Calculated properties

1. Na2FeZnAs2 (P-4m2): GGA-PBEsol (remark: not the ground state) V/N 18.8 A^3/atom
2. Se (P3121), As(Se) defect, sublattice concentration 1/27: PBE+D3(BJ) substitutional energy 0.23 eV
3. In3GaSe2S2 (P3m1), Cd(Ga) defect, biaxial ε∥ = -3% on (0001), doping level 1/4: PBE+D3 (remark: doubtful) cell spin magnetic moment 0.469 Bohr magnetons, largest atomic spin magnetic moment 0.044 Bohr magnetons
4. Mo2SSeTe2 (P3m1), Te(S)[0] defect, 24-site supercell: HSE06 calculated max. energy gap near EF 0.852 eV, calculated E_gap (HOMO-LUMO) 0.852 eV
5. trigonal BaSi2, K(Ba) defect, sublattice concentration 1/9: PET-MAD-S 1.6 (machine-learned potential) substitutional energy 1.09 eV
6. Cd6Te5Se (P31m): PET-OMat-S (machine-learned potential) V/N 35.2 A^3/atom
7. Sn2PbSi5 (Cm), Bi(Pb) defect, sublattice concentration 1/4: r²SCAN mean density of states in a window of roughly ±0.4 eV centred on EF 0.140 states/eV per atom
8. MoCo2B4 (001) (Immm), 18.5 Å thick film: MACE-MPA-0 (machine-learned potential) specific surface energy 2.52 J m-2
9. GeSi2C3 (P3m1), V(Ge)[0] defect, relative to the pure elements, supercell of 24 atoms: GGA-PBE E_form 5.84 eV
10. In2GaP3 (P3m1), Pb(Ga) defect (site 1 of 2), sublattice concentration 1/6: GGA-PBEsol (remark: doubtful) cell spin magnetic moment 0.109 Bohr magnetons, largest atomic spin magnetic moment 0.014 Bohr magnetons
11. InCu3O2 (0001) (R-3m), 6.5 Å thick film: PBE+U calculated smallest direct gap 1.383 eV
12. Rb2PdC2 (11-20) (P-3m1), 8.0 Å thick film: revPBE electron affinity χ 1.74 eV
13. alpha-Ga2O3 (0001) (R-3c), 9.0 Å thick film: rev-vdW-DF2 electron affinity χ 4.15 eV [experiment: Ga2O3 (β): electron affinity 4 eV (bulk)]
14. MoRu3Si4 (P-6m2): GGA-PBEsol mean density of states in a window of roughly ±0.4 eV centred on EF 0.526 states/eV per atom, alloy formation enthalpy from the P-6m2 parent compounds RuSi and MoSi -16.46 meV per atom
15. defect chalcopyrite CdGa2S4 (I-4), P(S) defect, sublattice concentration 1/20: GGA-PBEsol cell spin magnetic moment 1 Bohr magnetons, largest atomic spin magnetic moment 0.339 Bohr magnetons
16. CsNC (Amm2): MACE-MPA-0 (machine-learned potential) enthalpy of formation -0.35 eV atom⁻¹ [experiment: CsNC (Pm-3m): formation enthalpy -0.39 eV/atom (298 K)]
17. Na2CdSnS4 (001) (I-42m), 6.6 Å thick film: GGA-PBEsol VBM depth below vacuum 6.45 eV
18. ordered Cd0.5Zn0.5Te (11-20) (R3m), 6.8 Å thick film: PW91 electron affinity χ 3.65 eV
19. PtS2 (P-3m1), ultrathin sheet, layer count 4: PBE+D3(BJ) mean nearest-neighbour (NN) spacing 2.390 Å, geometric thickness (center to center of the outermost atoms) 16.62 Å, average spacing between neighboring layers 4.724 Å
20. Ge3C (R3m), neutral C-on-Ge antisite (next to 3 C), 28-atom cell, Ge-rich: r²SCAN E_form 2.61 eV
21. MoPt2 (001) (Immm), 8.3 Å thick film: PET-OMat-S (machine-learned potential) specific surface energy 2.11 J m-2
22. HfNbC2 (Pmmm), Ti substituting for Hf, under +0.8% of biaxial strain in the (100) plane ({110} on the underlying cubic axes), 1 in 8: LDA mean density of states in a window of roughly ±0.4 eV centred on EF 0.294 states/eV per atom
23. ZnCuRh4O8 (F-43m): MACE-MPA-0 (machine-learned potential) transverse wave speed cT in a polycrystalline solid 2.432 km s⁻¹, Debye temperature from elastic wave velocities 362.2 K
24. GaP: PBEsol+D3 V/N 20.3 A^3/atom [experiment: volume 20.24 Å³/atom (diffraction)]
25. ordered KCl0.5Br0.5 (R-3m): HSE06 calculated smallest direct gap 6.140 eV
26. LiPt3CdZn3 (P-4m2), Ag substituting for Li, 1 in 4: PET-OMat-S (machine-learned potential) substitutional energy 1.28 eV
27. Mo2SSe2Te (P3m1), Te(Se)[0] defect (site 1 of 2), relative to the pure elements, supercell of 24 atoms: MACE-MPA-0 (machine-learned potential) (remark: doubtful: it includes the strain energy of another functional's geometry) E_form 0.69 eV
28. Sc4YN5 (C2/m), V(Y)[0] defect, relative to the pure elements, supercell of 50 atoms: revPBE (remark: doubtful: it includes the strain energy of another functional's geometry) E_form 7.96 eV
29. K2Sn2CTe (P3m1): PET-OMat-S (machine-learned potential) lowest optical-branch frequency at the BZ center (negative for an imaginary mode) 26.55 1/cm
30. AuHg3O2 (Pmma): PBE+D3(BJ) enthalpy of formation -0.07 eV atom⁻¹
31. Li3Au (Fm-3m), V(Li)[0] defect (next to 4 Au and 4 Li), 32-site supercell: PBE+D3 mean density of states in a window of roughly ±0.4 eV centred on EF 0.317 states/eV per atom
32. HfZr3C3N (R3m), V(C)[0] defect (site 2 of 3), 32-site supercell: r²SCAN mean density of states in a window of roughly ±0.4 eV centred on EF 0.212 states/eV per atom